First-principles data

* SrPdF6 (R-3m, no. 166): r2SCAN0 computed smallest direct gap 5.326 eV
* Sr2ScAgO6 (Fm-3m): HSE computed smallest direct gap 1.861 eV
* PbTe (P63/mmc, no. 194), [0001] axis strained uniaxially by -2%: TASK computed smallest direct gap 0.910 eV; vs experiment: unstrained PbTe (rocksalt, Fm-3m): smallest direct gap = 0.32 eV (300 K, direct)
* ordered Ga0.5Al0.5P0.25Sb0.75 (C2, no. 5), at the lattice parameters of Ga2Al2AsSb3: HSE computed smallest direct gap 1.368 eV
* ordered Mg0.25Cd0.75S0.5Te0.25Se0.25 (Pm, no. 6): SCAN+rVV10 computed smallest direct gap 0.989 eV
* ordered Li2Sn0.5Si0.5S3 (P1, no. 1), [100] axis strained uniaxially by +3%: PBEsol+D3 computed smallest direct gap 2.288 eV
* B2PSb (Pmc21, no. 26): r²SCAN computed smallest direct gap 0.685 eV
* Cs2Na2Mg4Sb3As (I4mm): HISS computed smallest direct gap 1.535 eV, hole mass (harmonic mean over directions) 0.515 m_e, shear modulus (Hill average) 9.51 GPa, Young's modulus (Hill average) 24.35 GPa, elastic constant C11 45.36 GPa, elastic constant C12 13.27 GPa
* Ca2TeF2 (P-3m1, no. 164): HSE computed smallest direct gap 2.450 eV
* Pb3SrTa2Se9 (P-3m1, no. 164): M06-2X computed smallest direct gap 3.290 eV
* TeS2 (R-3m, no. 166): r2SCANh computed smallest direct gap 0.971 eV
* Na2TlInCl4 (Imma, no. 74): HSE computed smallest direct gap 3.755 eV, hole mass (harmonic mean over directions) 1.805 m_e
* InSbSe3 (P3m1, no. 156): HSE06+D3(BJ) computed smallest direct gap 0.893 eV, hole mass (harmonic mean over directions) 0.526 m_e; vs experiment: InSbSe3 (Pnma): band gap = 0.92 eV (optical measurement)
* Sb2S3, two-dimensional (2D) nanosheet: r²SCAN (remark: doubtful: the cells may differ in a second way, such as a distortion that only some of them made, so their differences needn't come from the stated change) computed smallest direct gap 1.728 eV
* Au3TaS3Te (R3m): DFT-LDA computed smallest direct gap 1.130 eV
* 1T-HfS2 (P-3m1, no. 164): GW (G₀W₀@PBEsol) computed smallest direct gap 2.756 eV
* CsGeO6I (P312, no. 149): r²SCAN (remark: doubtful: two programs disagree under PBEsol) computed smallest direct gap 3.541 eV
* LiICl2 (P63/mmc, no. 194): HSE computed smallest direct gap 2.101 eV, hole mass (harmonic mean over directions) 0.958 m_e
* CsSe3 (P-1, no. 2), [001] axis strained uniaxially by +1.6%: PBE0 computed smallest direct gap 2.535 eV
* La2PbI2 (R-3m, no. 166), (001)-plane biaxial strain: +1%: r2SCAN+rVV10 computed smallest direct gap 0.651 eV
* ordered Cd0.5Zn0.5Se0.75Te0.25 (C2, no. 5), (001)-plane biaxial strain: +1%: GW (G₀W₀@r2SCAN) computed smallest direct gap 1.640 eV
* PbZn7O8 (P3m1): HSE computed smallest direct gap 3.223 eV
* In2B2P3Sb (R3m, no. 160): HSE (remark: doubtful) computed smallest direct gap 0.398 eV
* ordered In0.75Ga0.25Se0.75S0.25 (Cm, no. 8), (100)-plane biaxial strain: +2%: HSE06+D3 computed smallest direct gap 1.041 eV, energy relative to the unstrained cell 6.183 meV/atom, mean in-plane stress, positive in tension 1.785 GPa
* AlB2N3 (C2/m, no. 12): revTPSS computed smallest direct gap 2.984 eV
* Cd3SSe2 (P3m1, no. 156), [0001] axis strained uniaxially by +2.4%: r²SCAN computed smallest direct gap 1.021 eV
* Cs2AlH4F (P4/mmm, no. 123): HSE computed smallest direct gap 3.468 eV, median energy of the optical transitions 10.44 eV
* CuCoSnSe4 (Imma), +2% biaxial strain in the (001) plane: HSEsol computed smallest direct gap 0.812 eV
* Sc2Si4O11 (P-1, no. 2), [100] axis strained uniaxially by -0.8%: GW (G₀W₀@HSE06) computed smallest direct gap 7.677 eV
* corundum-type Mg4Ta2O9, ε_biax = +2% in the (11-20) plane, all other strains zero: rev-vdW-DF2 computed smallest direct gap 4.317 eV
* AlB3As4 (R3m, no. 160), [1-100] axis strained uniaxially by +2%: HSE computed smallest direct gap 1.454 eV, energy relative to the unstrained cell 4.415 meV/atom, uniaxial stress, positive in tension 4.483 GPa
* C6H8As2 (P21/c), at 2 GPa: HLE17 computed smallest direct gap 1.239 eV